{"formula": "HfNbAsP", "sg": "P-6m2", "xc": "DFT (PBEsol)", "single-crystal elastic constant C33 [GPa]": 258.2, "single-crystal elastic constant C44 [GPa]": 141.3, "Poisson's ratio from the Hill-averaged bulk and shear moduli": 0.262, "longitudinal sound velocity v_l (polycrystalline) [km s⁻¹]": 5.581, "transverse elastic wave velocity in the polycrystal [km s⁻¹]": 3.169, "Debye temperature Θ_D from the average sound velocity [K]": 404.2}
{"formula": "BaRhAu2", "sg": "R-3m", "xc": "HSE03+SOC", "computed band gap E_g [eV]": 0.0}
{"formula": "NbTiGe", "sg": "P-62m", "xc": "r2SCAN+rVV10", "remark": "doubtful: it includes the strain energy of another functional's geometry", "ΔE_f [eV atom⁻¹]": -0.7}
{"formula": "Cu3In2GaO6", "sg": "C2/m", "xc": "r2SCAN meta-GGA", "ΔE_f [eV atom⁻¹]": -1.4}
{"formula": "InGaZnO4", "sg": "R3m", "case": "-2% uniaxial strain along [0001]", "xc": "r2SCAN meta-GGA", "remark": "without LO-TO splitting", "top zone-centre optical mode [cm^-1]": 668}
{"formula": "Cd6Se3Te2S", "sg": "P31m", "xc": "DFT-LDA", "computed band gap E_g [eV]": 0.4}
{"formula": "Zr2SnS2Se4", "sg": "P3m1", "case": "uniaxial [11-20] strain of -2.4%", "xc": "rVV10", "remark": "doubtful: the gap is so narrow that the bands may be crossed or inverted", "computed band gap E_g [eV]": 0.0}
{"formula": "TlSbBr6", "sg": "C2/m", "xc": "TASK", "electron effective mass [m_0]": 0.75}
{"formula": "Ti2VSi3", "sg": "Amm2", "xc": "DFT-LDA", "mean density of states in a window of roughly ±0.2 eV centred on E_F [states/eV per atom]": 0.659}
{"formula": "LuMo5", "sg": "P4/mmm", "case": "-1% uniaxial strain along [100]", "xc": "r2SCAN meta-GGA", "lowest ω_opt(Γ) (< 0 if imaginary) [cm^-1]": 67.75}
{"formula": "Rb3SbTe3", "sg": "R3m", "case": "cell parameters taken from Cs3SbTe3", "xc": "MACE-MPA-0 (machine-learned potential)", "remark": "without LO-TO splitting", "top zone-centre optical mode [cm^-1]": 145}
{"formula": "Rb3LaBr6", "sg": "R-3", "xc": "r2SCAN meta-GGA", "crystal density [g cm⁻³]": 3.290, "mean nearest-neighbour distance [angstrom]": 3.093, "a [angstrom]": 8.657, "cell length c [angstrom]": 20.41, "avg. NN distance at the La site (6 neighbors) [angstrom]": 2.948}
{"formula": "KNaCd2As2", "sg": "P4mm", "xc": "DFT (PBEsol)", "highest Gamma-point phonon wavenumber of the calculated cell [cm^-1]": 177.6}
{"formula": "BaNiSn3", "sg": "I4mm", "case": "+2% equibiaxial strain in (001)", "xc": "r2SCAN meta-GGA", "lowest ω_opt(Γ) (< 0 if imaginary) [cm^-1]": 76.01}
{"formula": "β-TeO3", "case": "uniaxial [0001] strain of -1.6%", "lab value": "unstrained TeO3 (VF3-type rhombohedral (phase I, beta-TeO3), R-3c): band gap = 3.25 eV (powder)", "xc": "GW (G0W0 from HSE06)", "computed band gap E_g [eV]": 4.0}
{"formula": "BeZnCd4Te6", "sg": "Cm", "xc": "evGW@r2SCAN", "computed min. direct gap [eV]": 2.396}
{"formula": "VPt3", "sg": "Pm-3m", "case": "+2% uniaxial strain along [111]", "lab value": "unstrained VPt3 (phase not stated): ordered moment = 1 μB (for V, 1.7 K, atomically ordered)", "xc": "vdW-DF-cx", "mean density of states in a window of roughly ±0.2 eV centred on E_F [states/eV per atom]": 1.104, "electron spin polarization in an energy window around E_F [%]": 74.15, "largest atomic spin magnetic moment [Bohr magnetons]": 1.402, "total energy per atom referenced to zero strain [meV atom⁻¹]": 6.613, "axial stress under uniaxial loading (tensile positive) [GPa]": 7.231}
{"formula": "Rh4IrAl5", "sg": "P4/mmm", "xc": "r2SCAN meta-GGA", "crystal density [g cm⁻³]": 9.268, "mean nearest-neighbour distance [angstrom]": 2.578, "a [angstrom]": 2.979, "cell length c [angstrom]": 14.91, "avg. NN distance at the Ir site (8 neighbors) [angstrom]": 2.595}
{"formula": "W7Cu", "sg": "C2/m", "case": "cell parameters taken from W7Ag", "xc": "r2SCAN meta-GGA", "mean density of states in a window of roughly ±0.2 eV centred on E_F [states/eV per atom]": 0.442}
{"formula": "Sr2CaRuSe6", "sg": "I4/m", "xc": "DFT (PBEsol)", "ΔE_f [eV atom⁻¹]": -1.1}
{"formula": "Be2Zn2TeSe3", "sg": "C2", "xc": "HLE16", "hole conductivity effective mass (directional harmonic mean) [m_0]": 0.443}
{"formula": "Rb2AgInCl6 double perovskite", "sg": "Fm-3m", "xc": "r2SCAN+D3(BJ)", "lowest ω_opt(Γ) (< 0 if imaginary) [cm^-1]": -44.25, "average high-frequency dielectric constant": 3.302, "static refractive index n(0) averaged over directions": 1.817, "birefringence Δn (n_e − n_o)": 0.000}
{"formula": "BaHfIrAl", "sg": "F-43m", "xc": "B3PW91", "threshold energy for strong absorption (10 per micrometer) [eV]": 1.542, "power reflection coefficient at 589 nm [%]": 61.07, "refractive index at a wavelength of 589 nm": 6.083, "imaginary part of the refractive index at 589 nm": 3.512, "refractive index at a wavelength of 193 nm": 1.578, "imaginary part of the refractive index at 193 nm": 2.093}
{"formula": "Nb2Cr3Mo", "sg": "R-3m", "xc": "DFT (PBEsol)", "bulk modulus B [GPa]": 241}
{"formula": "ScGa4N5", "sg": "I-4m2", "xc": "SCAN", "computed min. direct gap [eV]": 2.342}
{"formula": "Pt4Cu", "sg": "I4/mmm", "xc": "DFT (PBEsol)", "mean density of states in a window of roughly ±0.2 eV centred on E_F [states/eV per atom]": 1.542, "G_VRH [GPa]": 67.89, "Hill-averaged Young's modulus [GPa]": 187.4, "single-crystal elastic constant C11 [GPa]": 388.9, "single-crystal elastic constant C12 [GPa]": 188.7, "single-crystal elastic constant C13 [GPa]": 225.2}
{"formula": "Ca3MoO6", "sg": "R-3", "xc": "MS1", "remark": "doubtful: it includes the strain energy of another functional's geometry", "ΔE_f [eV atom⁻¹]": -2.8}
{"formula": "TaAu5", "sg": "Cmmm", "xc": "DFT (PBEsol)", "average volume per atom [Å³/atom]": 17}
{"formula": "AgSn2", "sg": "Fm-3m", "case": "+1.6% equibiaxial strain in (111)", "xc": "HSEsol", "average volume per atom [Å³/atom]": 25}
{"formula": "Lu2C3N6", "sg": "C2/m", "case": "cell parameters taken from Y2C3N6", "xc": "B3PW91", "computed min. direct gap [eV]": 4.262}
{"formula": "GeMoTe3", "sg": "R-3", "xc": "r2SCAN meta-GGA", "mean density of states in a window of roughly ±0.2 eV centred on E_F [states/eV per atom]": 0.154, "electron spin polarization in an energy window around E_F [%]": -4.95, "largest atomic spin magnetic moment [Bohr magnetons]": 2.532}
{"formula": "kesterite Cu2ZnGeS4", "sg": "I-4", "case": "+3% (100) biaxial strain, out-of-plane dimension fixed", "xc": "DFT (PBEsol)", "total energy per atom referenced to zero strain [meV atom⁻¹]": 17.71, "mean in-plane stress (negative in compression) [GPa]": 4.865}